First-principles data

PET-MAD-S 1.6 (machine-learned potential) predicts that tetragonal niobium tetratelluride [P4/mcc] has a mean atomic volume of 30.4 Å^3/atom. As measured, it has a volume of 27.67 Å³/atom (diffraction). rigid-ion Morse (force field) predicts that rhombohedral ordered Sn0.75Ge0.25O2 [R-3] has a highest Gamma-point phonon wavenumber of the calculated cell of 815.2 cm-1 and an energy of mixing ΔE_mix (reference states: SnO2 and GeO2, both in space group Pa-3) of -12.38 meV/atom. GLLB-SC gives chalcopyrite zinc silicon nitride (+3% biaxial strain parallel to (110), zero out-of-plane strain) a computed E_gap of 4.48 eV. AM05 gives orthorhombic RbNa2P [Pmmn] a Voigt–Reuss–Hill shear modulus of 9.19 GPa, a Hill-averaged Young's modulus of 23.11 GPa, a Poisson's ratio (Voigt–Reuss–Hill average) of 0.258, a longitudinal acoustic velocity (polycrystalline average) of 3.537 km/s and a transverse acoustic velocity vT in polycrystalline form of 2.021 km/s. HSE06 hybrid DFT predicts that Mg2Sc2Ni [I4/mmm] has a stiffness matrix element C33 of 70.14 GPa, a stiffness matrix element C44 of 48.71 GPa, a Poisson's ratio (Voigt–Reuss–Hill average) of 0.248, a longitudinal acoustic velocity (polycrystalline average) of 5.809 km/s, a transverse acoustic velocity vT in polycrystalline form of 3.364 km/s and a Debye temperature (elastic) of 408.9 K. BEEF-vdW gives orthorhombic TiVGe [Pmmn] a density of states within about 0.2 eV of the Fermi energy of 0.557 states/eV per atom. DFT (PBEsol) predicts that RbLi2InBr6 [R-3] has a static dielectric constant κ of 7.1. DD-PBE0 predicts that CaMoO4 [Cmcm] has a computed E_gap of 6.28 eV. Experiment gives CaMoO4 (tetragonal scheelite, I41/a) a band gap of 4.5 eV (single crystal, optical absorption). DFT-LDA gives rhombohedral B2AsSb [R3m] (under uniaxial strain of +3% in the [1-100] direction, other dimensions fixed) a computed direct band gap of 1.187 eV. r2SCAN+rVV10 predicts that orthorhombic manganese(II) metasilicate [Pmma] (remark: not the ground state; without LO-TO splitting) has a highest Γ-point phonon frequency of 1107 cm-1. PET-OMAD-S (machine-learned potential) gives Cu2InAlO4 [P2/m] a bulk modulus of 153 GPa. MACE-MPA-0 (machine-learned potential) gives trigonal ordered Mg4.5Cd0.5In [P-3m1] a wavenumber of the lowest-lying optical phonon at the Brillouin zone centre (negative if imaginary) of 62.39 cm-1. PET-MAD-S 1.6 (machine-learned potential) gives tetragonal ordered MgHf0.5Zr0.5Cu2 [P4/mmm] a wavenumber of the lowest-lying optical phonon at the Brillouin zone centre (negative if imaginary) of 57.47 cm-1. DFT (PBEsol) predicts that orthorhombic ordered Cs0.5Rb1.5Te0.75Se0.25 [Fmm2] has a bulk modulus of 13 GPa. DFT (PBEsol) predicts that rhombohedral Pb4SnSe2Te3 [R3m] has a mean atomic volume of 30.9 Å^3/atom. BLYP predicts that cubic aluminium orthovanadate [F-43m] (remark: doubtful) has a reciprocal of the direction-averaged inverse hole effective mass of 1.869 m0. DFT (PBEsol) predicts that tetragonal Ba2InO4 [I4/mmm] (remark: doubtful) has a phonon-limited in-plane resistivity ρab at 300 K of 92.52 μΩ-cm, a phonon-limited resistivity along the c axis at 300 K of 172.2 μΩ-cm, a λ of 0.309 and a mean free path of electrons at 300 K of 2.491 nm. r2SCAN meta-GGA predicts that orthorhombic ordered In0.8Ga0.2As0.2Sb0.8 [Imm2] (under an applied pressure of 1.5 GPa) has a wavenumber of the lowest-lying optical phonon at the Brillouin zone centre (negative if imaginary) of 33.63 cm-1. PET-OMAD-S+D3(BJ) (machine-learned potential) gives AgAlS2 [P3m1] a mean atomic volume of 17.3 Å^3/atom. When it is measured, the volume is 18.14 Å³/atom (diffraction). DFT (PBEsol) predicts that ZrNiCuAl [P63mc] has a wavenumber of the lowest-lying optical phonon at the Brillouin zone centre (negative if imaginary) of 122.7 cm-1, a phonon-limited in-plane resistivity ρab at 300 K of 34.83 μΩ-cm, a phonon-limited resistivity along the c axis at 300 K of 56.67 μΩ-cm, a λ of 0.365 and a mean free path of electrons at 300 K of 4.304 nm. TASK predicts that magnesium metagermanate ilmenite has a computed E_gap of 6.04 eV. Experiment gives MgGeO3 (Pbca) an optical gap of 5.68 eV (polycrystal, 295 K, diffuse reflectance). MS0 predicts that tetragonal ordered In0.5Al0.5Sb [P-4m2] (+1.6% biaxial strain parallel to (001), zero out-of-plane strain) has a ΔE vs. the undeformed cell of 5.211 meV/atom and a ⟨σ∥⟩ (tension positive) of 1.597 GPa. HSE06 hybrid DFT gives triclinic ordered BeZn1.5Cd0.5Se0.5S1.5Te [P1] a bulk modulus of 63 GPa. DFT (PBEsol) gives wurtzite CdSe [P63mc] (-0.5% biaxial strain in the (10-10) plane) (remark: without LO-TO splitting) a highest Γ-point phonon frequency of 187 cm-1.